Calculated properties

Cl1 Ga1 Se1 in P2_1/m / PBEsol+D3(BJ) / lowest ω_opt(Γ) (< 0 if imaginary) 64.12 cm⁻¹
Li4HfS4 in I-42m / optB88-vdW / E_f -1.56 eV atom⁻¹
In4 S1 Se1 in C2/m / vdW-DF-cx / lowest ω_opt(Γ) (< 0 if imaginary) 33.91 cm⁻¹
Sc3 Si1 in Pm-3m / r²SCAN / E_f -0.36 eV atom⁻¹
C1 N3 Ta1 Ti3 in P4mm / GGA-PBEsol / E_f -1.53 eV atom⁻¹
Ge2 Mg1 O4 Sn1 in I4mm / r2SCAN+rVV10 / crystallographic density D_x 4.870 g/cc / mean distance to the closest neighbouring atom 2.014 Å / lattice parameter a 5.215 Å / cell parameter along the c axis 8.833 Å / mean nearest-neighbour (NN) distance of tin for a coordination number of 4 2.181 Å / mean nearest-neighbour (NN) distance of germanium for a coordination number of 4 2.068 Å
Ba2 In1 Sb2 Tl1 in Cm / LDA (remark: doubtful: it includes the strain energy of another functional's geometry) / E_f -0.70 eV atom⁻¹
Pt3 Se4 Te2 in P3m1, at 1 GPa / HSE06+D3(BJ) / mean atomic volume 20.0 Å³/atom
La2O2Se in P-3m1 / HSEsol / mean atomic volume 20.1 Å³/atom [lab value: volume 20.44 Å³/atom (diffraction)]
Rb2AuI in R-3m / BLYP (remark: without LO-TO splitting) / highest-frequency Γ mode without LO–TO splitting 75 cm⁻¹
Cd6 O8 Sn1 in Fm-3m / PET-OMAD-S (machine-learned potential) / G_H 47.12 GPa / E_Hill 125.4 GPa / elastic constant C11 182.7 GPa / elastic constant C12 93.53 GPa / elastic constant C44 48.87 GPa / VRH Poisson's ratio 0.331
Mg1 Se5 Sn2 Zn2 in R3m / PET-OMat-S (machine-learned potential) (remark: without LO-TO splitting) / highest-frequency Γ mode without LO–TO splitting 242 cm⁻¹